Crystal & Symmetry & System & Functional & Mean atomic volume [A^3/atom] & expt. \\
\hline
Pb₅C₂Ge₂Sn & R3m & - & DFT (PBEsol) & 24.8 & - \\
W₂MoGeC₄ & P3m1 & +1% biaxial strain in the (11-20) plane & r2SCAN+rVV10 & 12.6 & - \\
InAlP₂ & P3m1 & +1.5% biaxial strain in the (0001) plane & PET-MAD-S 1.6+D3(BJ) (machine-learned potential) & 23.2 & - \\
SrIrGe₃ & I4mm & - & DFT (PBEsol) & 19.9 & - \\
In₅P₄Sb & I4̄m2 & - & AM05 & 27.2 & - \\
half-Heusler MnCoTe & - & - & DFT (PBEsol) & 16.0 & - \\
infinite-layer CaCuO₂ & - & +1.6% biaxial strain in the (110) plane & WC & 11.9 & - \\
Y6ZnAg & I4/mmm & - & MS-B86bl & 28.8 & - \\
ZrAu & P4/nmm & - & MACE-MPA-0 (machine-learned potential) & 19.9 & - \\
Lu₃CuO₆ & P1̄ & +1% uniaxial strain along [100] & DFT (r2SCAN) & 12.2 & - \\
A15 Nb₃Sn & - & -0.8% uniaxial strain along [001] & DFT (r2SCAN) & 18.6 & unstrained Nb3Sn (Pm-3n): volume = 18.33 Å³/atom (diffraction) \\
Zn3SeTe2 & Pmm2 & - & PET-MAD-S 1.6 (machine-learned potential) & 26.5 & - \\